| compound | space group | case | functional | remark | result | measured |
|---|---|---|---|---|---|---|
| CaO₈Ta₂Zr | C2, no. 5 | V_O⁰ defect (site 2 of 4), 24-atom cell | PBE0@PBE | - | calculated HOMO-LUMO energy gap ΔE_HL 2.634 eV | - |
| WZrSeTe3 | P3m1 | Sb substituting for Zr, 1 in 4 | rev-vdW-DF2 | - | unit-cell edge length a 3.664 Å; length of lattice vector c 13.96 Å; average nearest-neighbor distance at the 6-coordinate dopant site 2.960 Å; ΔV/V (per-atom volumes) 1.243 % | - |
| Si3GeS4Se4 | P1 | - | LDA | - | enthalpy of mixing ΔH_mix from the Pc end members GeSSe and SiSSe 5.475 meV atom⁻¹ | - |
| ordered Ge₀.₅Si₀.₅O₂ | I4̄, no. 82 | In_Si defect, 1 in 5 | GGA-PBE | - | unit-cell edge length a 5.154 Å; length of lattice vector c 7.582 Å; average nearest-neighbor distance at the 4-coordinate dopant site 2.042 Å; ΔV/V (per-atom volumes) 5.557 % | - |
| As₂Ge₂Te₅ | P3̄m1, no. 164 | Ge_As⁰ defect, 36-atom cell | PBEsol0 | - | calculated largest gap near E_F 0.379 eV; calculated HOMO-LUMO energy gap ΔE_HL 0.000 eV | - |
| ordered Sc₀.₅Al₀.₅N | P3m1, no. 156 | C_N defect (next to 1 Al and 3 Sc), 1 in 18 | GGA-PBEsol | - | unit-cell edge length a 3.326 Å; length of lattice vector c 5.146 Å; average nearest-neighbor distance at the 4-coordinate dopant site 2.046 Å; ΔV/V (per-atom volumes) 0.823 % | - |
| Al₄CuRu(1 0 0) slab | P4/nmm, no. 129 | 10.3 Å film | GGA-PBE | - | work function Φ 4.36 eV | - |
| Ti2SO | Imm2 | - | GGA-PBE | - | volume per atom 12.7 Å3/atom | - |
| RuNi3Si8 | Cmmm | neutral Si vacancy (next to 2 Ni, 2 Ru and 6 Si), 24-atom cell | GGA-PBE | - | D(E) averaged from about 0.4 eV below to about 0.4 eV above E_F 0.302 states/eV per atom | - |
| ilmenite magnesium metatitanate | - | Ti_Mg⁰ defect, 40-atom cell, from the pure elements | LDA | doubtful: it includes the strain energy of another functional's geometry | E_form 0.32 eV | - |
| ordered CuIn₀.₂₅Ga₀.₇₅O₂ | P3̄m1, no. 164 | - | PBE+D3(BJ) | doubtful: it includes the strain energy of another functional's geometry | formation energy -1.21 eV per atom | - |
| KLaO₆Ti₂ | I4̄2m, no. 121 | - | MACE-MPA-0 (machine-learned potential) | - | minimum optical phonon frequency ω_min at the Γ point (imaginary modes negative) -108.4 cm^-1 | - |
| potassium lanthanum fluoride | Pmn2₁, no. 31 | - | GGA-PBEsol | - | calculated largest gap near E_F 6.630 eV; calculated HOMO-LUMO energy gap ΔE_HL 6.630 eV | - |
| NiRu(101̄0) slab | R3̄m, no. 166 | 5.3 Å film | GGA-PBE | - | average nearest-neighbor distance ⟨d_NN⟩ 2.502 Å; film thickness measured between the outermost atomic centers 4.381 Å; shortest interatomic distance 2.433 Å | - |
| Al2B3N5 | R3m | neutral B vacancy (site 3 of 3), 40-atom cell | LDA | - | maximum local spin moment 0.201 μ_B | - |
| ordered AlP₀.₇₅As₀.₂₅ | Pm, no. 6 | V_As⁰ defect (site 1 of 2), 32-atom cell | GGA-PBEsol | - | maximum local spin moment 0.064 μ_B | - |
| alpha-yttrium trialuminide(0001) slab | - | 4.6 Å film | GGA-PBEsol | - | calculated energy band gap 0.00 eV | - |
| ordered Hf₀.₅Ti₀.₅Si(0 1 0) slab | Pmc2₁, no. 26 | 15.3 Å film | r²SCAN | - | D(E) averaged from about 0.2 eV below to about 0.2 eV above E_F 0.566 states/eV per atom | - |
| zinc blende gallium(III) phosphide(1 1 0) slab | - | 7.7 Å film | PBE+D4 | - | ionization potential 5.35 eV | ionisation energy = 5.95 eV ((110) face) |
| CoZn(101̄0) slab | P6/mmm, no. 191 | 11.3 Å film | GGA-PBE | - | E_surf 1.29 J m-2 | - |
| Nb4AsP3 | P1 | - | PET-OMAD-S (machine-learned potential) | - | volume per atom 16.0 Å3/atom | - |
| CGeSi₁₄ | P4̄2m, no. 111 | As_Si defect (site 4 of 5), 1 in 28 | WC | doubtful: it includes the strain energy of another functional's geometry | substitution energy 0.48 eV | - |
| ordered AlSb₀.₂₅As₀.₇₅ | P4̄3m, no. 215 | - | SCAN | - | volume per atom 24.4 Å3/atom | - |
| Ca₂Cu₆P₅ | Fmmm, no. 69 | Cd_Ca defect, 1 in 4 | rev-vdW-DF2 | - | D(E) averaged from about 0.4 eV below to about 0.4 eV above E_F 0.250 states/eV per atom | - |